compound, symmetry, system, functional, remark, calculated band gap E_g [eV], expt.
2H-NbSe2, P63/mmc, -, HSE06+D3(BJ), -, 0.00, "band gap = 0 eV (a metal, no gap)"
WAg, Pm-3m, at a pressure of 12 GPa, PBEsol+SOC, -, 0.00, -
S, P41212, at a pressure of 4 GPa, vdW-DF-C09, -, 0.00, S (Fddd) at ambient pressure: band gap = 2.6 eV (300 K)
KSbF6, R-3, -, HSE06 hybrid DFT, -, 7.63, -
LaNiAs2, P4/nmm, (001) in-plane biaxial strain of +1%, DFT (PBEsol), -, 0.00, -
SnGe4S2Te3, I4mm, -, HSE06 hybrid DFT, -, 0.31, -
Ba4AgAuO6, Cmcm, at 20 GPa, M08-SO, -, 5.05, -
Cs2U2O7, C2/m, (001) in-plane biaxial strain of +1.5%, r2SCAN meta-GGA, -, 1.94, -
BaCa4Te3Se2, Cm, (010) in-plane biaxial strain of +1.2%, HSE06 hybrid DFT, -, 2.32, -
orthorhombic BeSiN2, Pna21, -0.75% biaxial strain in the (001) plane, DFT (PBEsol), -, 4.87, -
Te2SeSO8, Cm, -, HSE06 hybrid DFT, -, 4.16, -
Rb2TeO2F4, I4/m, uniaxial strain ε = -1.5% along [100], evGW@r²SCAN, -, 8.52, -
Zr4S2Se5Te, P3m1, (0001) in-plane biaxial strain of +0.75%, HSE06+D3(BJ), -, 0.00, -
wurtz-stannite Cu2CdSiS4, -, -, PBEsol0, -, 2.98, band gap = 2.45 eV (orthorhombic)
Se2S, P21, -3.6% biaxial strain in the (001) plane, GLLB-SC, -, 2.58, -
Cd4Hg2S5Se, P3m1, -, HSEsol, -, 0.73, -
InGa5P2As4, Pm, (001) in-plane biaxial strain of -1.2%, GLLB-SC, -, 1.10, -
Mn6S4SeTe, Cm, uniaxial strain ε = +0.5% along [001], HSE06 hybrid DFT, not the ground state, 1.35, -
RbTlZn2P2, P-3m1, -, HSE06 hybrid DFT, -, 1.12, -
LaLuO3, P3m1, uniaxial strain ε = +0.75% along [11-20], HSE06@PBE, -, 6.02, "LaLuO3 (Pnma): optical gap = 5.6 eV (at an unstated temperature, on a single crystal)"
Nb3Mo13, Amm2, at a pressure of 5 GPa, r2SCAN meta-GGA, -, 0.00, -
Hf4TaSe8Te2, P3m1, -, vdW-DF-cx, -, 0.00, -
MnRhAs, P-62m, spins up-up-down, AM05, -, 0.00, -
C18H22Al2O4Se2, P-1, at a pressure of 3 GPa, DFT-LDA, -, 3.24, -
Rb4TaNb3N8, P-4, -, DFT (PBEsol), -, 2.03, -
AgSbTe2, Amm2, -, HSE06 hybrid DFT, -, 0.00, "AgSbTe2 (alloy, Fm-3m): band gap = 0.3 eV (optical reflectance)"
AuCN, R3m, -, r²SCAN+rVV10, -, 3.10, -
Au3AgBi2In2, Pmmm, -, MS0, -, 0.00, -
V2Fe2PtNi3, I4mm, on the lattice of Mn2Fe2PtNi3, PBEsol+DMFT, -, 0.00, -
Hf2Nb2WC5, R3m, R3m order with 20% unlike pairs, PBEsol+DMFT, -, 0.00, -
ScGaV2O8, P-1, -, HSE06 hybrid DFT, -, 3.37, -
MnCo2Sn, Fm-3m, "+3% uniaxial strain along [110], other dimensions held", PBEsol+DMFT, -, 0.00, -